Calculated properties

Crystal  Space group  System  Functional  Remark  Result  measured
Cu2InAlO4  C2/m  -1% biaxial strain in the (001) plane  SevenNet-0 (machine-learned potential)  without LO-TO splitting  highest phonon wavenumber at q = 0 (without LO–TO splitting) 685 cm^-1  -
Fe3Hf  R-3m  -  PBEsol  -  E_f -0.03 eV per atom  -
K4AgAlSn2  C2/m  -  PBE  doubtful: it includes the strain energy of another functional's geometry  E_f -0.16 eV per atom  -
Mn2O9Ta2Zn2  P-3c1  -  PBE+U  -  largest local spin magnetic moment μ_spin 4.600 μB  -
GaInN10Sc8  P-1  -  MACE-MPA-0 (machine-learned potential)  without LO-TO splitting  highest phonon wavenumber at q = 0 (without LO–TO splitting) 616 cm^-1  -
BaCaO6Sn2  P4/mmm  -2.4% equibiaxial strain in (001)  MACE-MPA-0 (machine-learned potential)  -  volume 13.6 A^3/atom  -
LiMg2  P-6m2  -  MEAM (force field)  -  bulk modulus B 25 GPa  -
Cu2CoAl  P3m1  -  LDA (VWN)  doubtful  largest local spin magnetic moment μ_spin 0.864 μB  -
Co2CuI2P2  F-43m  lattice parameters set to CuRh2P2I2 values  PBE  -  mean density of states in a window of roughly ±0.4 eV centred on EF 0.541 states/eV per atom; electron spin polarization in an energy window around EF -39.04 %; largest local spin magnetic moment μ_spin 0.436 μB  -
ClO4Tl  F-43m  -  PBE  -  average electron effective mass 0.80 m0  -
Al3As2Ga3N4  Pmm2  uniaxial strain ε = +2% along [010]  MS2  -  mean density of states in a window of roughly ±0.4 eV centred on EF 0.091 states/eV per atom  -
GaIn3Se4  P3m1  +5.4% shear, axes [1-100] and [0001]  PBEsol+D3(BJ)  -  theoretical bandgap 0.21 eV  -
GeTe  -  free-standing 2D crystal  SCAN  -  electron affinity (EA) 3.51 eV  -
AlGeLa3  Pm-3m  -  PET-OMat-S (machine-learned potential)  -  bulk modulus B 35 GPa  -
GeNi2Pt2Si3  Pm  -  SCAN  doubtful: it includes the strain energy of another functional's geometry  E_f -0.61 eV per atom  -
N5TiZr4  C2/m  +1.5% equibiaxial strain in (001)  PET-OMat-S (machine-learned potential)  -  strain energy 7.367 meV per atom; average in-plane stress (tensile positive) 6.576 GPa  -
HfZrCrN3  P3m1  -  LDA  -  mean density of states in a window of roughly ±0.2 eV centred on EF 0.344 states/eV per atom; electron spin polarization in an energy window around EF -0.97 %; largest local spin magnetic moment μ_spin 1.970 μB  -
CuSi2Zr  P4/nmm  -  PBE  -  a-axis lattice constant 3.710 Å; c lattice constant 9.078 Å; density 5.608 g/cm3; average nearest-neighbor distance 2.554 Å; shortest bond length from Zr to its first coordination sphere 2.761 Å; longest Zr–neighbour distance in the first coordination sphere 3.040 Å  -
InAlB2N4  Pm  -  PBE  -  shear modulus (VRH average) 72.65 GPa; aggregate Young's modulus Y (VRH) 191.7 GPa; VRH Poisson's ratio 0.320; aggregate compressional wave velocity VP 7.939 km s⁻¹; aggregate shear-wave velocity VS 4.089 km s⁻¹  -
CaHfO6RuSr  F-43m  -  PBE  -  volume 13.0 A^3/atom  -
In  Im-3m  initially I4/mmm  LDA (VWN)  -  theoretical bandgap 0.00 eV  In (I4/mmm): band gap 0 eV (a metal, no gap)
TiGe  P63/mmc  -  PBE  -  bulk modulus B 81 GPa  -
LaYNb2O8  C2  -  MACE-MPA-0+D3(BJ) (machine-learned potential)  -  softest optical mode frequency at q = 0 (negative if unstable) 116.9 cm^-1  -
TlGaTe2  I4/mcm  -4.5% uniaxial strain along [001]  PBEsol  -  a-axis lattice constant 8.469 Å; c lattice constant 6.461 Å; density 7.585 g/cm3; average nearest-neighbor distance 2.789 Å; shortest bond length from Te to its first coordination sphere 2.642 Å; longest Te–neighbour distance in the first coordination sphere 2.642 Å  unstrained TlGaTe2 (TlSe type, I4/mcm): a = 8.43, c = 6.858 Å (298 K, X-ray powder diffraction)
layered hexagonal AlN  -  initially P63/mmc  GW (G0W0@PBE)  -  theoretical minimum direct band gap 4.747 eV  AlN (F-43m): smallest direct gap 5.93 eV (film, spectroscopic ellipsometry)
Pd3PtRu2Si3  Amm2  (001) biaxial strain, ε∥ = +2%, ε⊥ = 0  PBEsol  -  average nearest-neighbor distance 2.430 Å; shortest bond length from Pt to its first coordination sphere 2.385 Å; longest Pt–neighbour distance in the first coordination sphere 3.000 Å  -
wurtzite SZn  -  +0.75% equibiaxial strain in (10-10)  Stillinger-Weber (force field)  -  strain energy 0.650 meV per atom; average in-plane stress (tensile positive) 0.680 GPa  -
BIn2Sb3  Imm2  -  PET-OMat-S (machine-learned potential)  -  Debye temperature from elastic constants 229.9 K  -
Li6MgI8  Fm-3m  -  HSE06@PBE  -  theoretical minimum direct band gap 4.396 eV  -
BaNb2O11Ta2  R-3m  -  PBE  -  volume 17.2 A^3/atom  -
AlAsBN  P-6m2  -  PBE+D3(BJ)  -  volume 15.2 A^3/atom  -
BiIn2O6Sc  P-3m1  lattice parameters set to YBiIn2O6 values  HSEsol  -  theoretical minimum direct band gap 3.135 eV  -